Computed values

We ran DFT-PBEsol on the (010) face of TaW$_6$ (Fmmm) (11.2 Å film) and found that its work function Φ is 4.86 eV.
When the (100) surface of Mg3RuC4 (Immm) (8.5 Å film) is calculated with PW91, the work function Φ is 3.76 eV.
We ran DFT-PBE on the (111) face of face-centered cubic gold (21.6 Å film) and found that its work function Φ is 5.18 eV. In the lab, the (111) surface of Au (Fm-3m) shows a work function of 5.54 eV (fcc, (111) face, secondary electron cut-off).
When the (110) face of TaRuNiAl (P4mm) (6.4 Å film) is calculated with DFT-PBE, the work function Φ is 4.48 eV.
When the (10$\bar{1}$0) face of ZrTaN$_2$ (P$\bar{3}$m1) (5.2 Å film) is calculated with optB88-vdW, the work function Φ is 4.19 eV.
When the (100) face of ThRu$_2$Ge$_2$ (I4/mmm) (4.2 Å film) is calculated with DFT-PBEsol, the work function Φ is 4.41 eV.
When a free-standing 2D crystal of NbMoSe$_4$ (Cm) (1 layer) is calculated with DFT (LDA), the work function Φ is 5.76 eV.
We ran DFT-PBE on the (001) face of CoNiGeSi (P2$_1$) (13.8 Å film) and found that its work function Φ is 4.48 eV.